tetragonal GeO₂ (001) (4.4 Å slab) was studied in PBE, where its computed bandgap equals 0.5 eV. When bulk GeO2 (rutile, P42/mnm) is measured, the band gap is 4.68 eV (10 K, optical absorption).
Zr₃Si₃N₈ (space group #6) was studied in PBEsol, where its average bond length from Zr to its 4 closest atoms equals 2.041 Å.
A sheet of 1T-TaS2 (space group P-3m1) (4 layers) was studied in r2SCAN+D3(BJ), where its energy of cleavage equals 0.5 J/m².
Within LDA (VWN), an isolated sheet of α-SnO (space group #129) (layer count 2) is found to have a computed smallest direct gap of 2.140 eV. Measurements on bulk SnO (P4/nmm) find a smallest direct gap of 2.27 eV.
Within LDA, a sheet of WMoSSe3 (space group Pmn21) (4 layers) (remark: doubtful) is found to have an E_vac − E_CBM of 4.0 eV.
ordered PbTe₀.₅S₀.₅ (space group #123) was studied in PET-OMat-S (machine-learned potential), where its mean atomic volume equals 32 Å3/atom.
The (001) surface of TiGeSi (space group C2/c) (10.8 Å film) was studied in PBEsol, where its E_vac − EF equals 4.0 eV.
orthorhombic ZnGeN₂ (100) (8.2 Å slab) was studied in PBEsol, where its E_vac − E_CBM equals 4.4 eV.
Within PBE, a (101)-oriented surface of khatyrkite (Al₂Cu) (9.4 Å slab) (remark: doubtful: it includes the strain energy of another functional's geometry) is found to have a surface formation energy of 1.1 J/m².
Within PET-MAD-S 1.6 (machine-learned potential), Ti4VN5 (space group Immm) is found to have a G_Hill of 146.4 GPa, a VRH Young's modulus of 371.0 GPa, a Hill-averaged Poisson ratio of 0.267, a polycrystalline longitudinal elastic wave velocity vl of 9.111 km s⁻¹, a polycrystalline transverse sound velocity of 5.138 km s⁻¹ and a θD^el of 807.6 K.
Within LDA, CuPt-ordered GaP₀.₅As₀.₅ (11-20) (3.9 Å slab) (remark: doubtful: it includes the strain energy of another functional's geometry) is found to have a surface formation energy of 0.7 J/m².
Within PBE, ordered Hf₀.₂₅Ti₀.₇₅O₂ (space group #115) is found to have a computed maximum gap around the Fermi energy of 2.139 eV and a computed HOMO-LUMO energy gap ΔEHL of 2.139 eV.
A neutral Mo-on-Se antisite (next to 3 Mo) in WMo2S4Se2 (space group P3m1) (36-atom cell) was studied in rev-vdW-DF2, where its net magnetic moment of the simulation cell (spin only) equals 2 μB and its highest spin magnetic moment among all atomic sites equals 1.615 μB.
β-Ge3N4 (space group P63/m) was studied in HSEsol, where its computed maximum gap around the Fermi energy equals 3.284 eV and its computed HOMO-LUMO energy gap ΔEHL equals 3.284 eV.
Within PBE0@PBE, InGaAl4N6 (space group Cm) is found to have a computed bandgap of 4.2 eV.
AuCu₃Sn₄ (010) (space group #12) (10.7 Å slab) was studied in LDA, where its density of states N(E) averaged over approximately EF ± 0.2 eV equals 0.400 states/eV per atom.
AuYS₂ (11-20) (space group #156) (11.0 Å slab) was studied in PBE, where its E_vac − E_CBM equals 3.3 eV.
LaSi₂TaO₈ (space group #119) was studied in PBEsol, where its E_form equals -2.9 eV/atom.
Within PBEsol, In₃GaSb₂P₂ (space group #35) is found to have a bulk modulus B of 55 GPa.
Within SevenNet-0 (machine-learned potential), Hf3Zr2N5 (space group C2/m) is found to have a mean atomic volume of 12 Å3/atom.
TaWSe₄ (space group #12) was studied in WC (remark: doubtful), where its density of states N(E) averaged over approximately EF ± 0.4 eV equals 0.449 states/eV per atom.
Ta₂NbC₃ (001) (space group #139) (20.2 Å slab) was studied in PBE, where its density of states N(E) averaged over approximately EF ± 0.2 eV equals 0.311 states/eV per atom.
Ag (space group Fm-3m) was studied in EAM (force field), where its mean atomic volume equals 17 Å3/atom. As measured, Ag (Fm-3m) has a volume of 17.06 Å³/atom (diffraction).
Within HSE06, B₂NP (11-20) (space group #160) (5.8 Å slab) is found to have an E_vac − E_CBM of 3.8 eV.
The (100) surface of Rh3Te2 (space group Cmcm) (7.4 Å film) was studied in PBEsol, where its E_vac − EF equals 4.6 eV.
The (100) surface of RbO (space group Immm) (8.3 Å film) was studied in HSE06@PBE, where its computed bandgap equals 2.4 eV.
ordered CdS₀.₅Se₀.₅ (110) (space group #123) (10.9 Å slab) was studied in LDA, where its E_vac − EF equals 5.4 eV.
Within optB86b-vdW, a neutral Ge antisite on the C site (GeC) (site 2 of 2) in Si₄C₃Ge (space group #38) (32 atoms per supercell, pure elements as reference) (remark: doubtful: it includes the strain energy of another functional's geometry) is found to have a ΔEf of 1.4 eV.
The (110) surface of rutile SnO2 (space group P42/mnm) (13.5 Å film) was studied in MACE-MPA-0 (machine-learned potential), where its surface formation energy equals 1.0 J/m².
Within r2SCAN, matlockite-type BaFCl (100) (4.3 Å slab) is found to have a mean nearest-neighbor separation of 2.713 Å, a distance between the top and bottom atomic planes of the slab of 2.862 Å and a smallest interatomic separation of 2.545 Å.
A Hg atom occupying an Al lattice site (HgAl) in ScAlCl₆ (space group #148) (on 1 of 4 sublattice sites) was studied in r2SCAN (remark: doubtful: it includes the strain energy of another functional's geometry), where its energy of substitution equals 5.6 eV.
An isolated sheet of SnGeSSe₃ (space group #6) (layer count 2) was studied in HSE06 (remark: doubtful), where its E_vac − E_VBM equals 6.2 eV.